{"formula": "orthorhombic IrAl₂", "sg": "Pnma", "case": "neutral vacancy on the Ir sublattice", "xc": "r²SCAN", "change of the net moment by a vacancy [μB]": 0.00}
{"formula": "Y3PtO", "sg": "Cmcm", "xc": "r²SCAN+rVV10", "density [g/cm³]": 7.76, "energy above competing phases [meV/atom]": 48, "cohesive energy [eV/atom]": 6.24, "states at Fermi level [per eV per atom]": 0.67}
{"formula": "orthorhombic UIrGe", "sg": "Pnma", "xc": "r²SCAN+rVV10", "net magnetic moment [μB/atom]": 0.00}
{"formula": "Y6GaTe3Se2", "sg": "C2/m", "case": "(131) surface", "xc": "r²SCAN+rVV10", "surface energy [J/m2]": 0.74}
{"formula": "monoclinic K₄ThO₄ (001) surface", "sg": "C2/m", "xc": "r²SCAN+rVV10", "semilocal electron affinity [eV]": 0.02, "semilocal ionisation energy [eV]": 1.61}
{"formula": "Sc5Ni2Bi", "sg": "I4/mcm", "case": "(001) surface", "xc": "r²SCAN", "surface energy [J/m2]": 0.83}
{"formula": "cubic PtZnSn", "sg": "F-43m", "xc": "r²SCAN", "volume [Å³/atom]": 19.5}
{"formula": "triclinic ordered InSe₀.₅S₂.₅ (-111) surface", "sg": "P1", "xc": "r²SCAN+rVV10", "remark": "perhaps lowered by a distortion", "surface energy [J/m2]": 0.36}
{"formula": "rhombohedral HfGa₈C₇", "sg": "R-3m", "xc": "r²SCAN", "bulk modulus [GPa]": 158}
{"formula": "triclinic Ag₄Ta₇(PF₆)F₄₂", "sg": "P1", "xc": "r²SCAN+D4", "density [g/cm³]": 5.14, "energy above competing phases [meV/atom]": 3}
{"formula": "orthorhombic Mo₄N₃", "sg": "Imm2", "xc": "the RPA on formation and cohesion (on r²SCAN's orbitals)", "formation energy by the RPA [eV per atom]": -0.38, "cohesive energy by the RPA [eV per atom]": 6.05}
{"formula": "AgCdInS3", "sg": "I-42d", "xc": "G0W0 with the Wannier-Mott model (from r²SCAN)", "remark": "with the binding by the Wannier-Mott model", "theoretical optical gap by G0W0 and the Bethe-Salpeter equation [eV]": 1.62, "energy of the lowest direct exciton by G0W0 and the Bethe-Salpeter equation [eV]": 1.62}
{"formula": "orthorhombic Ti₃MoIr₂ (010) surface", "sg": "Cmmm", "xc": "the study of adsorption in HSE06 (starting from r²SCAN's structures)", "adsorption energy of H by HSE06 [eV]": -1.075}
{"formula": "AlC3NS2Cl5", "sg": "P-1", "xc": "r²SCAN+rVV10", "theoretical band gap [eV]": 0.90}
{"formula": "trigonal ZrAl₄C₄", "sg": "P-3m1", "xc": "r²SCAN", "bulk modulus [GPa]": 185}
{"formula": "orthorhombic Al₂WO₆", "sg": "Pbcn", "xc": "r²SCAN", "formation energy [eV/atom]": -2.84}
{"formula": "monoclinic IrS₄", "sg": "P2₁/c", "xc": "r²SCAN", "net magnetic moment [μB/atom]": 0.00}
{"formula": "rhombohedral MnFe₆Co", "sg": "R-3m", "case": "interstitial B atom", "xc": "r²SCAN", "binding energy of one added B atom [eV]": -0.80, "volume that one added B atom takes up [Å³]": 6.2, "change of the cell's net moment with one B atom added [μB]": -1.2}
{"formula": "tetragonal CoNbO₄", "sg": "I4₁md", "xc": "HSE06", "theoretical band gap [eV]": 3.28}
{"formula": "tetragonal pentavanadium trisilicide (110) surface", "xc": "r²SCAN", "surface energy [J/m2]": 2.70}
{"formula": "tetragonal DyCuOSe", "sg": "P4/nmm", "xc": "r²SCAN", "density [g/cm³]": 8.20, "energy above competing phases [meV/atom]": 10}
{"formula": "orthorhombic BiScS₃", "sg": "Pnma", "xc": "r²SCAN+rVV10, without spin-orbit coupling, averaged at 300 K, over all directions", "mean hole mass [mₑ]": 1.16}
{"formula": "CoPt3", "sg": "Pm-3m", "xc": "r²SCAN", "volume [Å³/atom]": 14.5, "measured": "volume = 14.06 Å³/atom (diffraction)"}
{"formula": "Ca7Ag16MgSe16", "sg": "P-3m1", "xc": "r²SCANh", "formation energy [eV/atom]": -0.99}
{"formula": "monoclinic Hg₂ZnTe₃ (101) surface", "sg": "Cc", "xc": "r²SCAN", "surface energy [J/m2]": 0.20}
{"formula": "monoclinic HfTeO₅ (10-2) surface", "sg": "C2/c", "xc": "r²SCAN+rVV10", "surface energy [J/m2]": 1.27}
{"formula": "rhombohedral ordered MgSe₀.₂S₀.₈", "sg": "R-3m", "xc": "r²SCAN", "mean electron effective mass [m_e]": 0.35}
{"formula": "monoclinic Lu₂Co₂P₂N", "sg": "C2/m", "xc": "r²SCAN", "bulk modulus [GPa]": 137}
{"formula": "monoclinic Mn₄Fe₃Al", "sg": "Cm", "xc": "r²SCAN", "theoretical band gap [eV]": 0.00}
{"formula": "monoclinic Cu₂CdTiSeS₃", "sg": "Cm", "xc": "r²SCAN", "net magnetic moment [μB/atom]": 0.00}
{"formula": "orthorhombic lanthanum metaphosphate (110) surface", "sg": "C222₁", "xc": "r²SCAN+rVV10", "semilocal electron affinity [eV]": 1.23, "semilocal ionisation energy [eV]": 6.90}
{"formula": "SiSeS", "sg": "P21/c", "xc": "r²SCAN+D4", "density [g/cm³]": 3.05, "energy above competing phases [meV/atom]": 5, "measured": "SiSeS (phase not stated): density = 2.63 g/cm³ (orthorhombic, shock-synthesised)"}